Simulation summary

Compound, Symmetry, Functional, Cell volume per atom [Å³ per atom], measured
tetragonal Ni₂ThB₂, "I4/mmm, #139", DFT (r2SCAN), 12.8, -
orthorhombic Tl₂SeS, "Fmmm, #69", DFT (r2SCAN), 28.1, -
orthorhombic AgPt₅Sc₆, "Immm, #71", DFT (r2SCAN), 18.0, -
Cs2Sr(CO3)2, R-3m, hybrid DFT (HSE06), 18.2, -
wolframite-type NbInO₄, -, DFT (r2SCAN), 12.1, volume 11.96 Å³/atom (diffraction)
tetragonal Ru₅Ta₂SiB₂, "P4/mbm, #127", DFT (r2SCAN), 12.5, -
DyNiBi, F-43m, DFT (r2SCAN), 22.1, -
Li4CdIn3, Im-3m, r2SCAN+rVV10, 18.4, -
Cu2In2SeS3, C2, hybrid DFT (HSE06), 22.3, -
tetragonal InNaTe₂, "I4/mcm, #140", DFT (r2SCAN), 31.8, volume 31.53 Å³/atom (diffraction)
monoclinic Zn₂Na₂O₃, "P2₁/c, #14", hybrid DFT (HSE06), 12.8, volume 12.91 Å³/atom (diffraction)
tetragonal Cu₅S₄, "I4̄2m, #121", DFT (r2SCAN), 16.4, -
orthorhombic BeZn₂O₃, "Imm2, #44", r2SCAN+rVV10, 9.8, -
thiospinel Ir₂CuS₄, "Fd3̄m, #227", r2SCAN+rVV10, 16.9, "volume 17.05 Å³/atom (295 K, diffraction)"
triclinic V₆Ni₁₁O₂₆, "P1̄, #2", r2SCAN+U, 10.5, -
tetragonal Cu₂AgSbSe₄, "I4̄, #82", DFT (r2SCAN), 24.2, -